Calculated properties

| crystal | space group | case | theory | result | experimental value |
|---|---|---|---|---|---|
| Sr2GaSe4 | P21/c | - | PBEsol | transverse speed of sound in a polycrystal 1.888 km/s; elastic Debye temperature 209.7 K | - |
| orthorhombic Ba2 O5 Pd3 | Cmmm, #65 | - | LAK | density of states within about 0.2 eV of the Fermi level 0.541 states/eV per atom | - |
| tetragonal Au5 Cu3 | I4mm, #107 | at a pressure of 8 GPa | HSE06 | volume 14.8 Å³/atom | - |
| cubic U | Im$\bar{3}$m, #229 | - | PBEsol | volume 19.2 Å³/atom | volume 22.03 Å³/atom (diffraction) |